Computed values

PBEsol+D3 predicts that the (112̄0) Ga₂AlP₂As surface (No. 156) (7.9 Å slab) (remark: doubtful: it includes the strain energy of another functional's geometry) has a specific surface energy of 1.00 J m⁻².
DFT (LDA) predicts that the (100) InGa₂Sb₃ surface (No. 119) (8.8 Å slab) (remark: doubtful: it includes the strain energy of another functional's geometry) has a specific surface energy of 0.61 J m⁻².
DFT-PBEsol gives the (0001) α-quartz silica surface (No. 152) (7.4 Å slab) a calculated E_gap of 3.53 eV. When bulk SiO2 (quartz, P3121) is measured, the band gap is 9.0 eV (approximate).
HSEsol predicts that the (100) ordered PbS₀.₅Se₀.₅ surface (No. 31) (4.3 Å slab) has an ionization potential (IP) of 5.30 eV.
DFT-PBE gives Pb2ZrTiO6 (P4mm) a cell parameter a of 5.672 Å, a cell parameter along the c axis of 4.434 Å, a density of 7.560 g/cm^3, an average nearest-neighbor distance ⟨d_NN⟩ of 2.047 Å and an average bond length from Pb to its 4 closest atoms of 2.534 Å.
DFT (LDA) predicts that a sheet of Ga2SeS (R3m) (1 layer) (remark: doubtful) has an electron affinity of 4.20 eV.
DFT (LDA) predicts that PtNiSi2 (P4mm) has a cell parameter a of 3.253 Å and a cell parameter along the c axis of 4.824 Å.
PBE+D3(BJ) predicts that a neutral Sn-on-S antisite (site 3 of 3) in Hf2SnS6 (P-3m1) (36-atom cell, from the pure elements) (remark: doubtful) has a formation enthalpy of 3.87 eV.
vdW-DF2 predicts that the (101) surface of CuO (P42/mmc) (10.1 Å film) has an electron work function of 5.77 eV. Measurements on CuO (C2/c) find a work function of 5.34 eV (photoelectric threshold of semiconductor, surface possibly not fully clean).
DFT-PBEsol predicts that the (100) HfMoN₂ surface (No. 58) (5.0 Å slab) has a specific surface energy of 2.29 J m⁻².
PET-OMat-S (machine-learned potential) gives PdAu₂ (No. 63) a volume of 17.0 A^3/atom.
DFT-PBEsol gives the (110) surface of Ta2W2TiC5 (I4/mmm) (6.6 Å film) an average nearest-neighbor distance ⟨d_NN⟩ of 2.103 Å, a geometric slab thickness excluding atomic radii of 4.609 Å and a minimum atomic pair distance r_min of 2.012 Å.
PET-MAD-S 1.6 (machine-learned potential) predicts that ordered Sc₀.₇₅Al₀.₂₅N (No. 221) has a bulk modulus B of 214 GPa.
DFT-r2SCAN gives a 2D form of Sc₃Sb₃SeS₂Te₆ (remark: doubtful) an electron affinity of 3.21 eV.
DFT-PBE predicts that a chlorine dopant on a gallium site (ClGa) (next to 2 Ge) in Ga₁₃Ge₂ (No. 166) (sublattice concentration 1/26) has a ΔE_sub of -1.04 eV.
DFT-r2SCAN predicts that ordered Na₂Se₂.₅S₀.₅ (No. 8) has a mixing enthalpy with respect to Cmc21 Na₂S₃ and Cmc21 Na₂Se₃ of 15.06 meV per atom.
LDA+SOC gives the (010) surface of Ru2Pt (Immm) (9.6 Å film) a D(E) averaged from about 0.2 eV below to about 0.2 eV above E_F of 1.258 states/eV per atom.
DFT-PBEsol predicts that an arsenic dopant on a selenium site (AsSe) (10-fold site) in a sheet of PdTa₂S₄Se₂ (dopant: As, 16.7%) has a thickness t measured between outermost atomic centres of 3.838 Å, an avg. dopant–NN distance (10 neighbors) of 2.939 Å and a per-atom area change ΔA/A_0 of 0.338 %.
DFT-r2SCAN predicts that sodium yttrium sulfide (No. 166) has a formation energy from the elements of -2.17 eV per atom.
SevenNet-l3i5 (machine-learned potential) predicts that the (100) IrSnO₄ surface (No. 65) (13.3 Å slab) has a specific surface energy of 1.33 J m⁻².
r2SCAN+rVV10 predicts that GeSb₂Se₂Te₂ (No. 160) has an electron band mass of 0.17 m_0.
DFT-PBEsol gives a 2D form of CdTiCl₆ a calculated E_gap of 2.03 eV.
DFT-PBE gives the (110) titanium disulfide surface (No. 122) (5.7 Å slab) (remark: doubtful: the cells may differ in a second way, such as a distortion that only some of them made, so their differences needn't come from the stated change) an ionization potential (IP) of 6.53 eV.
DFT-PBE predicts that gallium arsenide has a cell parameter a of 5.748 Å. Experiment gives it a = 5.653 Å (cubic zinc blende, XRD peak at bulk reference position).